First-principles data

crystal & space group & theory & remark & mean atomic volume [Å^3/atom] & observed \\
\hline
CsTlO2 & R-3m, #166 & WC & - & 18.1 & - \\
Cs2KInF4 & Cm, #8 & PBEsol & - & 24.3 & - \\
Ag2ZnSnS4 & I-42m & r2SCAN & - & 22.9 & - \\
Y2TaNbN4O2 & C2, #5 & LDA & - & 12.0 & - \\
In2Ga3BAs6 & Pm, #6 & r2SCAN & - & 22.9 & - \\
MgAg2Cu & I-4m2, #119 & PET-OMat-S (machine-learned potential) & - & 16.4 & - \\
Ag2CuPS4 & I-4, #82 & r2SCAN & - & 19.9 & - \\
BaSrZnBi2 & Cmc2_1, #36 & PET-OMat-S+D3(BJ) (machine-learned potential) & - & 34.6 & - \\
CaNbBi2O8 & Cmmm, #65 & PBEsol & - & 13.8 & - \\
PdTl2Cl6 & Fm-3m, #225 & MACE-MPA-0 (machine-learned potential) & - & 27.7 & - \\
MgZrRuRh & F-43m, #216 & PBEsol & - & 15.8 & - \\
Cr3FeB2 & Fmm2, #42 & MACE-MPA-0 (machine-learned potential) & - & 9.2 & - \\
Hf3Ru4In & C2/m, #12 & PBEsol & - & 16.4 & - \\
SbSeCl & P63mc & rVV10 & - & 28.7 & - \\
HfAu & Pmma & HISS & doubtful: it relaxed to a cell whose proportions differ from the given one's by over 8% & 19.4 & - \\
In6CPN & P-1 & PET-MAD-S 1.6 (machine-learned potential) & - & 20.1 & - \\
Y2Al3Si2 & C2/m, #12 & PBEsol & - & 18.7 & volume = 19.11 Å³/atom (293 K, diffraction) \\
BaSiS3 & C2/m, #12 & r2SCAN & - & 25.4 & - \\
FePd5Cu6 & Immm, #71 & PBEsol & - & 12.8 & - \\
Co3Cu & R-3m & MACE-MPA-0 (machine-learned potential) & - & 11.2 & - \\
HgTcF6 & C2/m, #12 & rev-vdW-DF2 & - & 15.5 & - \\
LaRhPdGa2 & P4/nmm, #129 & r²SCAN+SOC & - & 19.2 & - \\
YCoGe2 & Cmcm, #63 & PBEsol & - & 17.2 & - \\
Fe2Rh2Pt5 & Fmmm, #69 & r2SCAN & - & 14.5 & - \\
NaLi7 & Im-3m, #229 & AM05 & - & 22.8 & - \\
ZrSn2Se3Te3 & Cm, #8 & rVV10 & - & 29.5 & - \\
MgZnSe2 & Pmn2_1, #31 & HSE06 & - & 24.7 & - \\
ZrTiSi4 & Pmma, #51 & PBEsol & - & 15.1 & - \\
SrBiCuS2Se & Cmcm, #63 & r2SCAN & - & 24.1 & - \\
CaTiF6 & R-3m, #166 & r2SCAN & - & 12.0 & - \\
Ca2MgPAs & Cmc2_1, #36 & r2SCAN & - & 24.6 & - \\
SrH4N2 & I4_1/amd, #141 & r2SCAN & - & 11.7 & volume = 11.58 Å³/atom (diffraction) \\